Simulation summary

PBEsol+D3 run on Ba3As2P [P-62m] (remark: doubtful: it includes the strain energy of another functional's geometry) finished: formation enthalpy = -1.05 eV/atom
r2SCAN+rVV10 run on 3R graphite (carbon), at 2 GPa finished: V/N = 8.4 Å3/atom; vs experiment: C (R-3m) at ambient pressure: volume = 8.74 Å³/atom (diffraction)
HSE06 run on GaMgPt [P6_3/mmc] finished: DOS within ~0.2 eV of E_F = 0.250 states/eV per atom
PBEsol run on CdO4Pb2Zn [Imm2], at 5 GPa (remark: doubtful) finished: harmonic mean of the directional hole effective masses = 0.630 m₀
r2SCAN run on Au4CaIn2 [I4/mmm], (100) biaxial strain, ε = -1% finished: DOS within ~0.2 eV of E_F = 0.272 states/eV per atom, strain energy per atom = 1.627 meV/atom, mean in-plane normal stress in the tension-positive convention = -1.281 GPa
mBJ run on CaH6IrNa [P4/nmm] finished: average electron effective mass = 0.69 m₀
PBEsol run on Pt8Zr [I4/mmm] finished: DOS within ~0.2 eV of E_F = 0.914 states/eV per atom
HSE06+BSE run on Ba2IKO6 [R-3] finished: electron–hole binding energy of the lowest direct excitonic state = 1.485 eV, refractive index n at 589 nm with electron-hole interaction = 1.930
HSE06 run on BiFSrZn [P4/nmm], (001) biaxial strain, ε = +1% finished: computed smallest direct gap = 0.396 eV, strain energy per atom = 1.235 meV/atom, mean in-plane normal stress in the tension-positive convention = 0.905 GPa
PET-OMat-S (machine-learned potential) run on BaCaCdP2 [Cmc21] (remark: without LO-TO splitting) finished: ω_max(Γ) = 260 cm^-1
HSE06 run on GeMnO2 [Cmc2_1] finished: computed smallest direct gap = 2.872 eV, largest single-site spin moment (m_max) = 4.473 μ_B
r2SCAN run on AlCFe2Ru [P4/mmm] finished: magnetic moment per atom = 0.79 μ_B/atom